Simulation summary

rev-vdW-DF2 gives NbSnS2Se2 in P3m1 (-1.6% equibiaxial strain in (0001)) an average volume per atom of 22.3 Å³/atom. PET-OMAD-S+D3(BJ) (machine-learned potential) predicts that InGa2As3 in P3m1 has an average volume per atom of 23.8 Å³/atom. DFT-PBE gives GaB4P5 in Cm (+1.2% shear strain between [001] and [010]) a strain energy Es of 0.653 meV per atom and a shear stress of 1.317 GPa. DFT-r2SCAN predicts that RbCuO in I4/mmm has an electron effective mass m* of 0.52 m_e. DFT-PBE gives Co in Fm-3m an average volume per atom of 11.0 Å³/atom. Experimentally, it has a volume of 11.13 Å³/atom (291 K, diffraction). PBE+D3(BJ) gives Bi2S3 in R-3m an average volume per atom of 25.5 Å³/atom. Measurements on Bi2S3 (Pnma) find a volume of 24.91 Å³/atom (diffraction). WC predicts that TaPtSi in F-43m (remark: without LO-TO splitting) has a highest Γ-point phonon frequency of 246 cm^-1. PBE+D3(BJ) gives ScInCS in P3m1 a bulk modulus of 62 GPa. DFT (LDA) predicts that CdZn3S2Te2 in P-4m2 (-1.6% biaxial strain in the (001) plane) (remark: doubtful) has a hole eff. mass (directional harmonic avg.) of 0.222 m_e. DFT (LDA) gives Cu3TeS3Cl in R3m (+4.5% shear strain between [1-100] and [11-20]) a theoretical band-gap energy of 0.62 eV. PET-MAD-S 1.6 (machine-learned potential) predicts that Mg6S2Se3Te in P3m1 has a bulk modulus of 48 GPa. GFN1-xTB (tight binding) gives In7P5As2 in C2 (C2 order with 48% unlike pairs) an average volume per atom of 27.0 Å³/atom. PBE+D3(BJ) predicts that NbWSe2S2 in P3m1 has a N(E) within ~0.2 eV of EF of 0.464 states/eV per atom. DFT-PBEsol predicts that In2Ga3AlN6 in P3m1 has a theoretical band-gap energy of 0.47 eV. PBE+D3(BJ) gives MoReS2Se2 in Cm (-0.8% biaxial strain in the (100) plane) an average volume per atom of 18.0 Å³/atom. DFT (LDA) predicts that BaAl4 in I4/mmm (at p = 2 GPa) has a theoretical band-gap energy of 0.00 eV.